With rVV10, we obtain for NiAs (P6₃/mmc) (lattice fixed to that of MnAs) a density of states within about 0.2 eV of the Fermi level of 0.593 states/eV per atom, a mean Fermi velocity of 5.550 10⁵ m/s and a largest spin moment on one atom of 0.000 μB. Calculations on Be4La2YScO10 (P1) (-3% uniaxial strain along [001], other dimensions held) with PBEsol yield a theoretical smallest direct gap of 4.307 eV. With r2SCAN, we obtain for Ag₃SnP₇ (P2₁/m) ((001) biaxial strain, ε = +3%) a theoretical smallest direct gap of 0.865 eV. Calculations on Fe3Pd (P-6m2) with PBE yield a volume of 13.0 Å³/atom. In experiments on Fe3Pd (Pm-3m), the volume is 13.91 Å³/atom (diffraction). With rev-vdW-DF2, we obtain for MoVS₄ (P-6m2) a volume of 17.5 Å³/atom. With PET-OMAD-S (machine-learned potential), we obtain for zinc-blende Si₀.₅Ge₀.₅ (F-43m) ((001)-plane biaxial strain: -2.25%, cell clamped out of plane) a lowest optical phonon at the zone centre (negative if imaginary) of 421.3 cm⁻¹. With r2SCAN, we obtain for WMo (Ama2) (+0.8% biaxial strain in the (010) plane) a density of states within about 0.2 eV of the Fermi level of 0.371 states/eV per atom, an energy relative to the unstrained cell of 2.897 meV/atom and a mean in-plane stress, positive in tension of 3.749 GPa. Calculations on Sn₂GeSiO₈ (Pmmm) ((100) biaxial strain, ε = +2%) with r2SCAN yield an electron effective mass of 0.24 m_e. Calculations on In₃GaSe₂S₂ (P3m1) ((0001) biaxial strain, ε = -1.5%) with r2SCAN+D3(BJ) yield a theoretical smallest direct gap of 1.119 eV. Calculations on Zr₃P₂S₃ (P-62m) (-1% [0001] uniaxial strain) with PET-OMAD-S (machine-learned potential) yield a volume of 19.0 Å³/atom. With PBE+U, we obtain for Na6NiO4 (Cmc21) a largest spin moment on one atom of 1.760 μB. With PET-MAD-S 1.6 (machine-learned potential), we obtain for MoNbN₂ (P-6m2) (shear strain of +3.38% between the [0001] and [11-20] directions) an energy relative to the unstrained cell of 5.414 meV/atom and a shear stress of 4.980 GPa.